First-principles data

## B-Nb₂O₅, uniaxial [010] strain of +1.6%
PET-OMat-S+D3(BJ) (machine-learned potential) results
V/N: 12.5 Å³/atom
experiment: unstrained Nb2O5 (C2/c): volume 11.91 Å³/atom (diffraction)

## InAs, shear strain of +4.5% between the [001] and [110] directions
PBE+D3(BJ) results
remark: without LO-TO splitting
ω_max(Γ): 214 1/cm
experiment: unstrained InAs (zincblende, F-43m): highest zone-centre phonon 217.4 cm⁻¹ (300 K, polarized micro-Raman)

## In₂GaAlSb₄ [R3m, rhombohedral]
DFT (PBEsol) results
lowest q = 0 optical phonon frequency ν_opt (minus sign if imaginary): 29.89 1/cm

## Be [P6₃/mmc, hexagonal]
r2SCAN meta-GGA results
remark: without LO-TO splitting
ω_max(Γ): 714 1/cm

## B2 NiMn [Pm3̄m, cubic]
DFT (PBEsol) results
density ρ: 7.992 g/cm³
mean NN distance: 2.484 Å
cell parameter a: 2.869 Å
average distance from the Ni site to its 8 nearest neighbors: 2.484 Å
experiment: a = 2.97 Å (β, cubic, powder, precipitate isolated from aged Fe-Ni-Mn martensite, X-ray diffraction)

## t-ZrO₂, +2.4% isotropic strain within the (001) plane
rigid-ion Morse (force field) results
remark: doubtful; without LO-TO splitting
ω_max(Γ): 725 1/cm
experiment: unstrained ZrO2 (tetragonal, P42/nmc): highest zone-centre phonon 648 cm⁻¹ (powder, Raman spectroscopy)

## HfTeO₄ [Cmmm, orthorhombic]
DFT (PBEsol) results
remark: without LO-TO splitting
ω_max(Γ): 701 1/cm

## SnGeGaSb3Se8 [Pm]
PBE+D3(BJ) results
density ρ: 6.185 g/cm³
mean NN distance: 2.695 Å
cell parameter a: 6.758 Å
b lattice parameter: 3.900 Å
lattice constant c: 13.03 Å
β angle of the conventional unit cell: 100.3 degrees

## HfMoCSi [R3m, rhombohedral]
DFT (PBEsol) results
formation enthalpy: -0.45 eV atom⁻¹

## Co₂IrPd₂Si₅ [P4mm, tetragonal], pressurized to 3 GPa
MACE-MPA-0 (machine-learned potential) results
remark: doubtful: it relaxed to a cell whose proportions differ from the given one's by over 8%
V/N: 12.4 Å³/atom

## Al₄Se₃S [P3m1, trigonal]
PET-OMAD-S+D3(BJ) (machine-learned potential) results
Voigt–Reuss–Hill shear modulus: 12.96 GPa
aggregate Young's modulus Y (VRH): 34.94 GPa
C11: 91.82 GPa
C12: 31.39 GPa
C13: 16.92 GPa
C33: 50.17 GPa

## BaTiGe [P4/nmm, tetragonal], +0.8% isotropic strain within the (001) plane
r2SCAN meta-GGA results
cell parameter a: 4.338 Å
lattice constant c: 10.53 Å
density ρ: 4.323 g/cm³
mean NN distance: 2.906 Å
d_min(Ti–first shell): 2.619 Å
largest Ti–ligand distance in the first coordination shell: 2.619 Å

## antifluorite Na₂O
r2SCAN meta-GGA results
V/N: 13.8 Å³/atom
experiment: volume 14.25 Å³/atom (diffraction)

## Hf₃Zr₃Ge₂O₁₆ [C2, monoclinic]
MACE-MPA-0+D3(BJ) (machine-learned potential) results
lowest q = 0 optical phonon frequency ν_opt (minus sign if imaginary): 83.26 1/cm

## geikielite (MgTiO₃)
rigid-ion Morse (force field) results
Voigt–Reuss–Hill shear modulus: 78.90 GPa
aggregate Young's modulus Y (VRH): 204.1 GPa
C11: 324.2 GPa
C12: 127.8 GPa
C13: 81.59 GPa
C33: 267.6 GPa

## PtNi₂Fe₃ [P3m1, trigonal]
PET-OMat-S (machine-learned potential) results
lowest q = 0 optical phonon frequency ν_opt (minus sign if imaginary): 108.1 1/cm